When RbAuCl₄ (C2/c) is calculated with HSE06, corrected for spin-orbit coupling, the theoretical band gap is 3.35 eV. Experiment gives it an optical gap of 2.37 eV (layered ABX4 type, monoclinic, powder absorption spectroscopy).
We ran rev-vdW-DF2 on AlI3 (P21/c) and found that its theoretical band gap is 2.89 eV.
When CdIn2S4 (Fd-3m) (on the r2SCAN structure) is calculated with CAM-B3LYP, the theoretical band gap is 4.74 eV. Experimentally, it has a band gap of 2.3 eV (thiospinel, powder, UV-vis/NIR diffuse reflectance).
We ran HSE06+D3 on anatase TiO₂ (I4₁/amd) and found that its theoretical band gap is 3.70 eV. In experiments on it, the band gap is 3.4 eV.
When FeV2O4 (Fd-3m) is calculated with hybrid DFT (HSE06), the theoretical band gap is 2.17 eV.
When Li(H₂SeO₃)(HSeO₃) (Pc) (r²SCAN-relaxed geometry) is calculated with an optimally tuned hybrid with spin-orbit coupling, the theoretical band gap is 7.25 eV. When it is measured, the optical gap is 4.9 eV (single crystal, 293 K, optical absorption edge).
We ran hybrid DFT (HSE06) on Sr₂SnSe₅ (P2₁2₁2) (at the r2SCAN+rVV10 geometry) and found that its theoretical band gap is 1.74 eV.
We ran rev-vdW-DF2 on orthorhombic SrPbO₃ and found that its theoretical band gap is 0.84 eV. Experiment gives it a band gap of 1.76 eV (optical).